Computed values

- tetragonal MgGa$_{2}$Se$_{4}$ [P-42m]: evGW0@r2SCAN computed lowest direct bandgap 2.793 eV; vs expt.: MgGa2Se4 (defect chalcopyrite-like, tetragonal, I-4): band gap = 2.96 eV (powder, 300 K, UV-Vis-NIR diffuse reflectance)
- trigonal Sc$_{3}$GaAl$_{2}$N$_{6}$ [P-3m1]: LDA computed lowest direct bandgap 1.855 eV
- trigonal TlCdRhBr$_{6}$ [P312]: HSE06 computed lowest direct bandgap 2.846 eV
- hexagonal MgZnO$_{2}$ [P6$_{3}$mc], at 6 GPa: LDA computed lowest direct bandgap 1.796 eV; vs expt.: MgZnO2 (alloy, P63mc): band gap = 4.5 eV (film)
- monoclinic MoO$_{2}$Cl$_{2}$ [Cc]: rVV10 computed lowest direct bandgap 1.991 eV
- orthorhombic CdZnSeTe [Pmm2]: GLLB-SC computed lowest direct bandgap 1.172 eV
- trigonal LiInO$_{2}$ [P3m1], on the lattice of LiTlO2: PBEsol computed lowest direct bandgap 2.093 eV
- orthorhombic Cs$_{2}$CaTe$_{2}$ [Ibam]: DD-PBE0 computed lowest direct bandgap 4.054 eV
- stannite-type Ag$_{2}$ZnSnS$_{4}$: LAK computed lowest direct bandgap 1.008 eV
- orthorhombic Mg$_{2}$CdZnTe$_{4}$ [Amm2]: LDA computed lowest direct bandgap 1.351 eV
- tetragonal InSb$_{2}$O$_{4}$Br [P4/mmm]: r2SCANh computed lowest direct bandgap 2.634 eV
- tetragonal AlB$_{2}$N$_{3}$ [I-4m2], +1% biaxial strain in the (001) plane: LDA computed lowest direct bandgap 3.486 eV
- rhombohedral Ba$_{3}$Sc$_{4}$O$_{9}$ [R-3]: GW (G0W0@r2SCAN) computed lowest direct bandgap 5.382 eV
- CaC2-type SrC$_{2}$, +1.2% biaxial strain in the (110) plane: TASK computed lowest direct bandgap 3.393 eV
- Rb2KTcO4 [I-4]: PBEsol computed lowest direct bandgap 1.133 eV
- Cd2Sn2P3Sb [C2]: HISS computed lowest direct bandgap 1.202 eV, direction-averaged hole mass m$_{h}$ (harmonic mean) 0.180 m_e
- orthorhombic SnPtSe$_{4}$ [Imma]: r2SCAN0 computed lowest direct bandgap 1.909 eV
- tetragonal HfZr$_{2}$TiO$_{8}$ [P-42m], -0.5% biaxial strain in the (100) plane: evGW@r2SCAN computed lowest direct bandgap 6.197 eV
- triclinic AlClBr$_{2}$ [P1]: SOGGA11 computed lowest direct bandgap 4.548 eV
- HgZn5Se6 [C222]: HSE06 computed lowest direct bandgap 1.833 eV
- monoclinic InAlS$_{2}$ [Cc], on the lattice of InAlSe2: B1WC computed lowest direct bandgap 2.517 eV
- Cd4Zn2Se5Te [P3m1]: HSE06 computed lowest direct bandgap 0.778 eV
- orthorhombic InGa$_{2}$Al$_{2}$As$_{5}$ [Imm2], on the lattice of InGa2Al2P5: MGGAC computed lowest direct bandgap 1.880 eV
- epsilon-In$_{2}$S$_{3}$, +4.5% shear strain between [0001] and [1-100]: PBEsol computed lowest direct bandgap 0.710 eV; vs expt.: unstrained In2S3 (β, I41/amd): smallest direct gap = 2.03 eV (300 K, optical)